First-principles data

Formula & Symmetry & System & Functional & Calculated band gap [eV] & measured \\
\hline
monoclinic Mn$_{3}$AsCl$_{2}$Br & Pm, no. 6 & biaxial ε$_{∥}$ = -0.5%, (010) plane & LDA & 0.00 & - \\
tetragonal Ga$_{2}$S$_{2}$Te & I4$_{1}$md, no. 109 & +1% [100] uniaxial strain, lateral dimensions fixed & DSH & 3.49 & - \\
tetragonal CaGa$_{2}$S$_{4}$ (calcium thiogallate) & I4/m, no. 87 & - & PBEsol & 2.86 & CaGa2S4 (orthorhombic, Fddd): band gap 4.2 eV \\
In3GaAl2Sb5P & Cm & on the lattice of In3GaAl2As5P & HSE06 & 1.25 & - \\
monoclinic PtTa$_{2}$Te$_{6}$ & C2/m, no. 12 & at 0.5 GPa & OFR2 & 0.00 & - \\
monoclinic Ba$_{2}$Zn$_{4}$Si$_{3}$GeO$_{14}$ & Pm, no. 6 & - & DD-PBE0 & 6.47 & - \\
L21 Co$_{2}$FeSi & - & -1.5% uniaxial deformation along [111] & PBEsol+SOC & 0.00 & - \\
orthorhombic ZrTaReMoS$_{8}$ & Pmm2, no. 25 & - & PBEsol+DMFT & 0.00 & - \\
tetragonal Ti$_{3}$RuCoCu & I4/mmm, no. 139 & under biaxial strain of +1.5% in the (001) plane, other dimensions fixed & PBEsol+DMFT & 0.00 & - \\
cubic Ag$_{3}$AsO$_{4}$ (silver orthoarsenate) & P$\bar{4}$3n, no. 218 & under biaxial strain of -3% in the (001) plane, other dimensions fixed & PBEsol & 0.00 & Ag3AsO4 (P-43n): optical gap 1.55 eV (from a Tauc plot for direct transitions, at an unstated temperature, by diffuse reflectance, on a powder) \\
MnCaCl₅ & C2/c & - & PBEsol+DMFT & 0.29 & - \\
monoclinic LiCdInSe$_{3}$ & Cm, no. 8 & biaxial ε$_{∥}$ = +3%, (010) plane & HSE06 & 1.84 & - \\
triclinic RuIrNi$_{3}$Al$_{5}$ & P$\bar{1}$, no. 2 & P$\bar{1}$ chemical order, 33% hetero-pairs & r2SCAN & 0.00 & - \\
cubic Y$_{3}$GeN & Pm$\bar{3}$m, no. 221 & - & PBEsol+SOC & 0.00 & - \\
tetragonal La$_{2}$RhNiB$_{2}$N$_{2}$ & P$\bar{4}$m2, no. 115 & - & SCAN & 0.00 & - \\
monoclinic BaAgN & C2/c, no. 15 & +1.2% uniaxial deformation along [010] & PBE0 & 1.85 & - \\